| Compound | Space group | Case | observed | Method | Remark | Ionization potential [eV] |
|---|---|---|---|---|---|---|
| GeSSe | P3m1 | nanosheet, 3-layer-thick film | - | HSE06 | doubtful | 6.50 |
| NbO$_4$V | I$\bar{4}$m2 | (100) face, 7.7 Å thick film | - | LDA+U | - | 5.65 |
| AgPS$_3$ | C2/m | (110) face, 5.7 Å thick film | - | PBE | - | 5.69 |
| SnO2 | - | (110) film, about 7 Å thick | - | PBEsol | - | 6.81 |
| GaInSeTe | R3m | nanosheet, 3-layer-thick film | - | SCAN | doubtful | 4.41 |
| Si4Ge2As3P3 | - | sheet | - | rSCAN | doubtful | 5.82 |
| titanium dioxide(B) | C2/m | (110) face, 3.6 Å thick film | TiO2 (P42/mnm): ionisation energy 8.2 eV ((110) face) | PBE | - | 7.36 |
| calcium molybdate (CaMoO$_4$) | I4$_1$/a | (001) face, 5.5 Å thick film | - | LDA | - | 7.61 |
| indium antimonide (InSb) | - | (110)-oriented film, thickness ~12 Å, P replacing the outermost Sb atoms | - | r2SCAN | - | 5.01 |
| Ga$_8$Se$_5$Te$_3$ | - | nanosheet | - | PBEsol | doubtful | 5.53 |
| carbon (C) | - | $\mathrm{Li_{C}}$ in a sheet, with 2.08% lithium | - | HSE06 | doubtful: the k-mesh, or the interpolation on it, may be too coarse | 4.89 |
| CdTe$_2$Zn | P3m1 | (11$\bar{2}$0) face, 13.3 Å thick film | - | r2SCAN | - | 5.50 |
| InAl2NP2 | P3m1 | (11-20) surface, 5.6 Å film | - | HSEsol | - | 5.72 |
| AgSbTe2 | R-3m | (11-20) surface, 4.4 Å film | - | PBE | - | 4.36 |
| aluminum nitride (AlN) | - | (10$\bar{1}$0) face, 8.1 Å thick film | AlN (P63mc): ionisation energy 9.5 eV (air-exposed epitaxial film, unchanged after sputter and anneal, synchrotron ARUPS) | SCAN | - | 5.89 |
| Bi3Sb3Se4Te5 | - | sheet | - | vdW-DF-C09 | doubtful | 5.17 |
| GaInO$_3$ | R$\bar{3}$ | (0001) face, 4.7 Å thick film | - | PBEsol | - | 5.34 |
| Ti2N2O | Cmc21 | (010) surface, 6.0 Å film | - | LDA | - | 5.04 |
| Cd$_2$MgS$_3$ | Imm2 | (010) face, 18.4 Å thick film | - | PBE | - | 6.32 |
| Al$_3$As$_2$P | P3m1 | (11$\bar{2}$0) face, 7.9 Å thick film | - | PBE | - | 5.48 |
| GaAl2As3 | Imm2 | (100) surface, 10.2 Å film | - | PBE | - | 5.20 |
| SeTe$_3$W$_2$ | C2/m | nanosheet, 1L | - | rev-vdW-DF2 | doubtful | 5.12 |
| lead(II) fluoride (PbF$_2$) | P4$_1$2$_1$2 | (001) face, 12.1 Å thick film | - | r2SCAN | - | 6.75 |
| orthorhombic barium chloride | - | (010) face, 7.1 Å thick film | - | HSE06@PBE | - | 8.40 |
| MgZn4O5 | C2/m | (100) surface, 8.7 Å film | - | HSEsol | - | 5.52 |
| gadolinium scandate (GdScO$_3$) | Pnma | (001) face, 10.9 Å thick film | - | PBEsol | - | 5.58 |
| yttrium orthovanadate (YVO$_4$) | I4$_1$/amd | (110) face, 10.0 Å thick film | - | PBEsol | - | 7.56 |
| S$_3$SeSn$_2$ | - | $\mathrm{Ge_{Sn}}$ (next to 5 S and 1 Se) in a sheet, 1 in every 12 substituted | - | PBEsol | - | 6.12 |
| zinc-blende scandium nitride | - | (110) face, 6.8 Å thick film | - | PBEsol | - | 3.66 |
| sinoite (disilicon dinitride oxide) | - | (010) face, 8.3 Å thick film | - | HSE06 | - | 7.46 |
| boron nitride (BN) | P$\bar{6}$m2 | nanosheet, 2-layer-thick film | - | r2SCAN+rVV10 | doubtful | 6.09 |
| layered perovskite potassium tetrafluoromanganate(II) | - | (001) face, 13.1 Å thick film | - | PBEsol | - | 2.05 |